Calculated properties

When an isolated sheet of Ag2ReCl6 (R-3) (2L) is calculated with rev-vdW-DF2, the calculated E_gap is 0.65 eV.
We ran DFT (LDA) on GaInSe2 (R3m) (remark: doubtful: the gap is so narrow that the bands may be crossed or inverted) and found that its calculated E_gap is 0.09 eV.
We ran HSE06@PBE on the hexagonal potassium antimonide(0001) surface (t_film = 10.7 Å) and found that its calculated E_gap is 1.03 eV. Measurements on K3Sb (hexagonal, P63/mmc) find a band gap of 1.1 eV (n-type photocathode).
We ran HSE06@PBE on the indium phosphide(110) surface (t_film = 12.6 Å) and found that its calculated E_gap is 1.57 eV. In the lab, bulk InP (zincblende, F-43m) shows a band gap of 1.34 eV (300 K, direct).
When ZnMg2HgS2Te2 (P1) is calculated with TPSS, the calculated E_gap is 0.45 eV.
When zirconia (Pca2_1) is calculated with DFT-PBEsol, the calculated E_gap is 3.84 eV. Experimentally, ZrO2 (P21/c) has a band gap of 5.5 eV.
We ran DFT-PBE on an isolated sheet of BiSnSbTe4 (C2/m) (1 ML) and found that its calculated E_gap is 0.72 eV.
We ran optB88-vdW on SnSi4GeC4 (Cm) and found that its calculated E_gap is 0.00 eV.
We ran PBE+rVV10L on the CuCo(11-20) surface (R-3m) (t_film = 6.2 Å) and found that its calculated E_gap is 0.00 eV.
We ran hybrid DFT (HSE06) on Al2GaInO6 (R3) and found that its calculated E_gap is 4.96 eV.
We ran RPBE on B20 ruthenium monosilicide and found that its calculated E_gap is 0.24 eV. As measured, it has a band gap of 0.31 eV (activated resistivity).
When alpha-NaFeO2-type SrHfN2 (R-3m) is calculated with DFT (LDA), the calculated E_gap is 0.15 eV.
When an isolated sheet of Ga3AlIn4Se4Te4 is calculated with WC, the calculated E_gap is 0.55 eV.
We ran DFT-PBEsol on the (0001) surface of beta-Ge3N4 (P63/m) (6.2 Å film) and found that its calculated E_gap is 0.99 eV.
We ran PBE+D3(BJ) on the PbAu2Ca2(100) surface (P4/mbm) (t_film = 3.9 Å) and found that its calculated E_gap is 0.00 eV.
We ran HSE06@PBE on an isolated sheet of PtSSe and found that its calculated E_gap is 2.12 eV.
When AlGaN2 (Cm) is calculated with r2SCANh, the calculated E_gap is 4.00 eV.
We ran DFT-PBEsol on the In3PAsSb(010) surface (Imm2) (t_film = 6.5 Å) (remark: doubtful: the gap is so narrow that the bands may be crossed or inverted) and found that its calculated E_gap is 0.11 eV.
When the (11-20) surface of Ca2SeTe (R-3m) (8.7 Å film) is calculated with hybrid DFT (HSE06), the calculated E_gap is 2.67 eV.
When an isolated sheet of 6R-lead iodide (R-3m) (2L) is calculated with hybrid DFT (HSE06), the calculated E_gap is 3.18 eV. As measured, PbI2 (P63mc) has an optical gap of 2.58 eV (nanostructure, 3 layers, 3 nm, 4 K, exciton photoluminescence peak wavelength).
We ran HSEsol on an isolated sheet of 1T-tin diselenide (1 ML) and found that its calculated E_gap is 1.39 eV. In experiments on bulk SnSe2 (CdI2 type (C6), P-3m1), the band gap is 1.0 eV (indirect).
We ran GW (G₀W₀@PBE) on Ga4AsP3 (P-43m) and found that its calculated E_gap is 1.69 eV. Measurements on GaP0.75As0.25 (alloy, F-43m) find a band gap of 2.12 eV (300 K, indirect, single-crystal epitaxial film, optical measurement).
We ran PBE0@PBE on Hf2Si3GeN8 (Cm) and found that its calculated E_gap is 3.65 eV.
We ran DFT-PBE on the InCsI2(10-10) surface (P-3m1) (t_film = 17.9 Å) and found that its calculated E_gap is 2.46 eV.